- K5As2O4(N3)3 (Cm): HSE06 calculated Eg (direct) 4.93 eV
- rock-salt NaF: HSE06 calculated Eg (direct) 8.47 eV, density 2.80 g cm⁻³, decomposition energy (negative if stable) -640 meV atom⁻¹; vs experiment: band gap 11.6 eV (NaCl structure), density 2.79 g/cm³ (villiaumite, cubic)
- Pb3Cl5F (Imm2): HSE06 calculated Eg (direct) 4.52 eV, density 5.31 g cm⁻³, decomposition energy (negative if stable) 38 meV atom⁻¹
- KCaSb (P4/nmm): r²SCANh calculated Eg (direct) 2.61 eV, density 2.85 g cm⁻³, decomposition energy (negative if stable) -67 meV atom⁻¹
- Na2CoSiO4 (Pc): r²SCAN+U calculated Eg (direct) 3.20 eV
- UNbO4(OH)2 (P21): r²SCAN+rVV10 calculated Eg (direct) 1.47 eV
- Li5AlS4 (I-42m): PBE calculated Eg (direct) 3.36 eV
- tetragonal BiOI (P4/nmm): HSE06+D3 calculated Eg (direct) 2.60 eV, bandgap calculated with spin–orbit coupling (SOC) 1.96 eV, density 8.40 g cm⁻³, decomposition energy (negative if stable) -55 meV atom⁻¹; vs experiment: smallest direct gap 1.94 eV (298 K, optical absorption), band gap 1.83 eV (tetragonal, powder, UV-vis diffuse reflectance), density 7.92 g/cm³
- Na5ZnSiP (Pmm2): LAK calculated Eg (direct) 0.36 eV
- SrCu2SnSe4 (Ama2): HSE06 calculated Eg (direct) 1.47 eV
- TlBi2Br7 (P-1): HSEsol calculated Eg (direct) 3.57 eV, bandgap calculated with spin–orbit coupling (SOC) 2.69 eV, density 5.76 g cm⁻³, decomposition energy (negative if stable) 12 meV atom⁻¹
- K2TeO4 (I4/mmm): HSE06 calculated Eg (direct) 3.87 eV